GGA-PBEsol predicts that Mg2NH (space group Fd-3m) has an onset of strong absorption (10 per μm) of 2.645 eV, a reflectance at 589 nm of 21.96 %, a refractive index at 589 nm of 2.761, an extinction coefficient at 589 nm of 0.088, a refractive index at 193 nm of 1.936 and an extinction coefficient at 193 nm of 1.722.

GGA-PBEsol gives TiCu4Te4 (space group I-42m) an onset of strong absorption (10 per μm) of 1.358 eV, a reflectance at 589 nm of 45.98 %, a refractive index at 589 nm of 3.483, an extinction coefficient at 589 nm of 2.386, a refractive index at 193 nm of 1.816 and an extinction coefficient at 193 nm of 1.761.

r²SCAN predicts that Ba3SiS2O3 (space group R3m) has an onset of strong absorption (10 per μm) of 3.840 eV, a reflectance at 589 nm of 12.18 %, a refractive index at 589 nm of 2.072, an extinction coefficient at 589 nm of 0.000, a refractive index at 193 nm of 2.438 and an extinction coefficient at 193 nm of 0.693.

SCAN predicts that MgRbBO3 (space group P213) has an onset of strong absorption (10 per μm) of 6.742 eV, a reflectance at 589 nm of 5.488 %, a refractive index at 589 nm of 1.612, an extinction coefficient at 589 nm of 0.000, a refractive index at 193 nm of 1.881 and an extinction coefficient at 193 nm of 0.108.

TASK predicts that magnesium germanium diphosphide (space group Fdd2) has an onset of strong absorption (10 per μm) of 3.068 eV, a reflectance at 589 nm of 24.26 %, a refractive index at 589 nm of 2.942, an extinction coefficient at 589 nm of 0.000, a refractive index at 193 nm of 2.154 and an extinction coefficient at 193 nm of 2.407.

GGA-PBEsol gives Cd4S3Se (space group Cm) an onset of strong absorption (10 per μm) of 2.521 eV, a reflectance at 589 nm of 22.47 %, a refractive index at 589 nm of 2.759, an extinction coefficient at 589 nm of 0.324, a refractive index at 193 nm of 2.014 and an extinction coefficient at 193 nm of 1.622. Experiment gives CdSe0.25S0.75 (alloy, P63mc) a refractive index of 2.32 (film, transmission).

r²SCAN predicts that wurtz-stannite Ag2HgGeS4 (space group Pmn21) has an onset of strong absorption (10 per μm) of 2.280 eV, a reflectance at 589 nm of 25.14 %, a refractive index at 589 nm of 2.962, an extinction coefficient at 589 nm of 0.359, a refractive index at 193 nm of 2.194 and an extinction coefficient at 193 nm of 1.423.

HSE gives ZrTiSi2O8 (space group I-4m2) an onset of strong absorption (10 per μm) of 4.701 eV, a reflectance at 589 nm of 11.19 %, a refractive index at 589 nm of 2.005, an extinction coefficient at 589 nm of 0.000, a refractive index at 193 nm of 2.094 and an extinction coefficient at 193 nm of 0.674.

r²SCAN predicts that Ag2BeSiTeSe3 (space group P1) has an onset of strong absorption (10 per μm) of 2.555 eV, a reflectance at 589 nm of 27.12 %, a refractive index at 589 nm of 3.171, an extinction coefficient at 589 nm of 0.097, a refractive index at 193 nm of 2.074 and an extinction coefficient at 193 nm of 1.806.

mBJ gives SrBaGeAs2 (space group P21) an onset of strong absorption (10 per μm) of 1.435 eV, a reflectance at 589 nm of 35.91 %, a refractive index at 589 nm of 3.622, an extinction coefficient at 589 nm of 1.114, a refractive index at 193 nm of 1.363 and an extinction coefficient at 193 nm of 2.009.

r²SCAN predicts that ZnMg4STeSe3 (space group P1) has an onset of strong absorption (10 per μm) of 4.073 eV, a reflectance at 589 nm of 16.21 %, a refractive index at 589 nm of 2.348, an extinction coefficient at 589 nm of 0.000, a refractive index at 193 nm of 2.122 and an extinction coefficient at 193 nm of 1.755.

LDA predicts that rutile SnO2 (space group P42/mnm) has an onset of strong absorption (10 per μm) of 3.761 eV, a reflectance at 589 nm of 14.88 %, a refractive index at 589 nm of 2.255, an extinction coefficient at 589 nm of 0.044, a refractive index at 193 nm of 2.416 and an extinction coefficient at 193 nm of 0.674. Experiment gives it a refractive index of 2 (rutile, approximate).